GW (G₀W₀@r2SCAN) run on Ga4AlSb3As2 (Imm2, orthorhombic) finished: calculated direct band gap = 1.101 eV
LDA run on ScMoN3 (Pmc21, orthorhombic) finished: hole effective mass (harmonic mean over directions) = 1.124 m_e
WC run on MnAu5 (Cmmm, orthorhombic), lattice parameters set to MnPd5 values finished: net magnetic moment μ = 0.69 μ_B/atom
r²SCAN run on LiBaOH (P4/nmm, tetragonal) finished: calculated bandgap energy = 2.76 eV
r2SCAN+D4 run on Ga2Al3As3Sb2 (Imm2) finished: average volume per atom = 25.0 A^3/atom
PET-OMAD-S+D3(BJ) (machine-learned potential) run on rhombohedral KNbO3 (R3m), +1.5% uniaxial strain along [1-100] finished: average volume per atom = 12.6 A^3/atom; vs experimental value: unstrained KNbO3 (P4mm): volume = 12.98 Å³/atom (diffraction)
MS1 run on Hf2Co (P-3m1), on the lattice of Hf2Ru finished: density of states within about 0.2 eV of the Fermi energy = 1.386 states/eV per atom
MACE-MPA-0 (machine-learned potential) run on Ba2NaO3 (Immm, orthorhombic) finished: average volume per atom = 19.2 A^3/atom